First-principles data

Within DFT (PBEsol), a N dopant on an O site in cubic Sr2VReO6 (space group No. 225) (16.7% N) is found to have a length of lattice vector a of 7.746 Å, an avg. dopant–NN distance (2 neighbors) of 1.853 Å and a per-atom volume change ΔV/V_0 of -0.074 %.
Within DFT (PBEsol), a S dopant on a Cl site in tetragonal Sr2H2ClBr (space group No. 99) (1 in 4) is found to have a length of lattice vector a of 4.121 Å, a lattice parameter c of 7.021 Å, an avg. dopant–NN distance (14 neighbors) of 3.291 Å and a per-atom volume change ΔV/V_0 of 0.074 %.
A Pb dopant on an In site (site 2 of 2) in gamma-indium(II) selenide (space group No. 160) (1 in 14) was studied in PBE+D3(BJ), where its length of lattice vector a equals 4.062 Å, its lattice parameter c equals 24.94 Å, its avg. dopant–NN distance (4 neighbors) equals 2.881 Å and its per-atom volume change ΔV/V_0 equals 1.347 %.
Within DFT-LDA, AgAuF4 (space group I4/mcm) is found to have a length of lattice vector a of 5.522 Å and a lattice parameter c of 10.59 Å. Experimentally, it has a = 5.791, c = 10.817 Å (synchrotron powder XRD).